When Cd2Sb2O7 in Fd-3m is calculated with HSE06 hybrid DFT, the computed Eg^dir is 2.380 eV.
We ran HSE06 hybrid DFT on TiSi4C5 in I-4, No. 82 (+2.4% isotropic strain within the (001) plane) and found that its computed Eg^dir is 2.951 eV.
When LiCuSc2S4 in I-42m, No. 121 (constrained to the LiCuSc2Se4 lattice) is calculated with r2SCAN meta-GGA, the computed Eg^dir is 1.747 eV.
As measured, ZnSe (F-43m) has a band gap of 2.7 eV (p-type). When zinc-blende ZnSe ([110]–[001] shear strain: +2.25%) is calculated with sX-LDA, the computed Eg^dir is 2.227 eV.
When Sc3In3AlN7 in R3m, No. 160 is calculated with HSE06 hybrid DFT, the computed Eg^dir is 2.859 eV and the harmonic mean of the directional hole effective masses is 0.525 m_e.
When NaAgPtCl6 in P312, No. 149 is calculated with M06-SX, the computed Eg^dir is 2.979 eV.
We ran HSE06 hybrid DFT on NaClF2 in R-3m and found that its computed Eg^dir is 4.285 eV.
When RbNbS3 in Cmc21, No. 36 is calculated with HSE06 hybrid DFT, the computed Eg^dir is 0.702 eV.
We ran DFT-LDA on SrYInSnO6 in R3, No. 146 and found that its computed Eg^dir is 2.461 eV.
When PN2F5 in Immm, No. 71 is calculated with DSH+SOC, the computed Eg^dir is 14.40 eV.
In experiments on unstrained BeTe (F-43m), the smallest direct gap is 4.1 eV (298 K). We ran revPBE0 on zinc-blende beryllium telluride ([110]–[001] shear strain: +2.25%) and found that its computed Eg^dir is 4.958 eV, its ΔE vs. the undeformed cell is 1.892 meV/atom and its shear stress τ is 1.167 GPa.
When BeZn3Te4 in R3m is calculated with HSE06 hybrid DFT, the computed Eg^dir is 2.607 eV.
Experiment gives AgAlTe2 (chalcopyrite, I-42d) a band gap of 2.27 eV (300 K). We ran HISS on silver aluminum telluride (AgAlTe2) in R-3m, No. 166 and found that its computed Eg^dir is 1.783 eV.
When unstrained CdS (sphalerite, F-43m) is measured, the band gap is 2.42 eV (298 K). We ran r2SCAN meta-GGA on cubic cadmium sulfide in F-43m, No. 216 (uniaxial strain ε = -1% along [110]) and found that its computed Eg^dir is 1.505 eV.
When GeIBr2 in C2/m (at 4 GPa) is calculated with HSE06+D3, the computed Eg^dir is 3.139 eV.
We ran evGW0@r2SCAN on Al2BP2As in P3m1, No. 156 (-1% isotropic strain within the (10-10) plane) and found that its computed Eg^dir is 2.280 eV.
When Pb2Sn2S3Se in R-3m is calculated with HSE06 hybrid DFT, the computed Eg^dir is 0.230 eV.
We ran GW (G₀W₀@r2SCAN) on ordered Al0.8Ga0.2Sb0.8As0.2 in Imm2, No. 44 and found that its computed Eg^dir is 1.477 eV.
Measurements on SrHfO3 (Pnma) find a band gap of 6.1 eV (film, spectroscopic ellipsometry). When strontium hafnate (SrHfO3) in Cmcm, No. 63 (+2% isotropic strain within the (001) plane) is calculated with TPSSh, the computed Eg^dir is 5.028 eV.
When Cu2ZnHfS4 in I-42m is calculated with HSE12s+SOC, the computed Eg^dir is 2.527 eV.
When ordered BeCd0.5Zn0.5Te2 in P3m1, No. 156 is calculated with DD-r2SCANH+SOC, the computed Eg^dir is 2.337 eV.
When ScAlN2 in P3m1 (at 2.5 GPa) is calculated with GLLB-SC, the computed Eg^dir is 5.780 eV.
We ran r2SCAN+D3(BJ) on Ca2Cd3Se4Te in Cm (+0.75% uniaxial strain along [100]) and found that its computed Eg^dir is 1.595 eV.
When CsCdInBr2Cl4 in C2, No. 5 (constrained to the CsZnInBr2Cl4 lattice) is calculated with GGA-PBEsol, the computed Eg^dir is 3.321 eV.
In experiments on SnO2 (P42/mnm), the band gap is 3.5 eV (n-type electrode). When rutile tin dioxide is calculated with GW (G₀W₀@r2SCAN), the computed Eg^dir is 3.031 eV.
Experiment gives Ga0.8In0.2As (alloy, F-43m) a band gap of 1.13 eV (film, 300 K, direct; epitaxial single crystal on (100) GaAs, n = 1e17-1e18 cm-3, electroreflectance). When InGa4As5 in R3m is calculated with r2SCAN meta-GGA, the computed Eg^dir is 0.430 eV.
When CsLaSTe in R3m, No. 160 is calculated with r2SCANh, the computed Eg^dir is 2.923 eV.
We ran CAM-B3LYP on RbIrS2 in R-3m, No. 166 and found that its computed Eg^dir is 5.387 eV.
When Cu2HgSiSTe2Se in Cm, No. 8 is calculated with r2SCAN+D4, the computed Eg^dir is 0.358 eV.
We ran r2SCAN+rVV10 on cadmium metatantalate (CdTa2O6) in Imm2, No. 44 and found that its computed Eg^dir is 3.242 eV.
When B3P2Sb in Imm2, No. 44 (at 4 GPa) is calculated with GLLB-SC, the computed Eg^dir is 1.060 eV.
When hexagonal-diamond germanium is calculated with HSE06 hybrid DFT, the computed Eg^dir is 0.444 eV.